DFT results

GeSi2 (Cm), +1.5% biaxial strain in the (001) plane
functional: DFT (PBEsol)
volume: 21.4 Å³/atom

yuanjiangite (AuSn)
functional: PET-OMat-S (machine-learned potential)
volume: 23.9 Å³/atom
experimental value: volume = 22.35 Å³/atom (diffraction)

Ba3Zr2O7 (I4/mmm)
functional: SevenNet-l3i5 (machine-learned potential)
volume: 16.7 Å³/atom

Sn2GePb (Pmm2)
functional: PET-MAD-S 1.6 (machine-learned potential)
volume: 33.9 Å³/atom